[optB88-vdW] Ca₄PBiO (I4mm), +0.5% biaxial strain in the (100) plane: cell volume per atom = 24.6 Å3/atom
[PBE] ordered PbS₀.₅Se₀.₅ (Pmmn): cell volume per atom = 28.6 Å3/atom
[GFN1-xTB (tight binding)] Ga₃Al₂As₄Sb (R3m), -1.6% biaxial strain in the (0001) plane: cell volume per atom = 23.4 Å3/atom
[PET-OMat-S (machine-learned potential)] MnP-type chromium monoarsenide, -0.8% biaxial strain in the (100) plane: cell volume per atom = 15.1 Å3/atom [observed: unstrained CrAs (Pnma): volume = 15.57 Å³/atom (diffraction)]
[PBE+D3(BJ)] ordered Mg₀.₅Zn₀.₅Te (P3m1), +1% biaxial strain in the (0001) plane: cell volume per atom = 30.8 Å3/atom
[PBE] ZnO (F-43m), -1% biaxial strain in the (111) plane: cell volume per atom = 12.1 Å3/atom [observed: unstrained ZnO (P63mc): volume = 11.90 Å³/atom (298 K, diffraction)]
[PBEsol] ScGe2TaO6 (Pmm2): cell volume per atom = 13.2 Å3/atom
[r2SCAN] TaNb₅Sb₆ (Cm): cell volume per atom = 21.3 Å3/atom
[PET-OMat-S (machine-learned potential)] HgCdSeTe (Pmm2): cell volume per atom = 33.5 Å3/atom
[PBEsol] Mg₃CuO₄ (C2/m): cell volume per atom = 9.3 Å3/atom
[PBE] Ba2Rh2N3F3 (Fmm2): cell volume per atom = 19.1 Å3/atom
[PBEsol] TiCrAlC (P6₃mc): cell volume per atom = 12.0 Å3/atom
[MEAM (force field)] C14 Laves phase NbFe₂, +2% biaxial strain in the (0001) plane: cell volume per atom = 13.9 Å3/atom
[PET-OMAD-S+D3(BJ) (machine-learned potential)] chalcopyrite CuAlS2 (I-42d): cell volume per atom = 17.5 Å3/atom [observed: volume = 18.57 Å³/atom (diffraction)]
[LDA] GaBNP (P-6m2), at 1 GPa: cell volume per atom = 14.6 Å3/atom
[PBE+D3(BJ)] WMoSe4 (P-3m1): cell volume per atom = 19.8 Å3/atom
[PBE] IrCoCu₂Al₄ (Cmm2), +1.5% uniaxial strain along [010]: cell volume per atom = 13.2 Å3/atom
[PET-MAD-S 1.6 (machine-learned potential)] ordered Ge₀.₅Si₁.₅C₃ (Cm): cell volume per atom = 9.7 Å3/atom
[rev-vdW-DF2] ordered Hf₀.₇₅Zr₀.₂₅S₂ (C2/m): cell volume per atom = 21.6 Å3/atom
[r2SCAN] GaCu₂ (I4/mmm): cell volume per atom = 12.6 Å3/atom
[PET-OMAD-S+D3(BJ) (machine-learned potential)] BaB₂ZrO₆ (R-3): cell volume per atom = 12.7 Å3/atom [observed: BaB2ZrO6 (R3c): volume = 13.07 Å³/atom (diffraction)]
[PBEsol] Cs₂ZnSeSO₆ (R-3m), -0.5% biaxial strain in the (0001) plane: cell volume per atom = 16.7 Å3/atom
[LDA] RbPbI2Br (Pmmm), at 2 GPa: cell volume per atom = 37.2 Å3/atom
[PBE] Li₂BiNbO₆ (Amm2), -3% uniaxial strain along [010]: cell volume per atom = 15.2 Å3/atom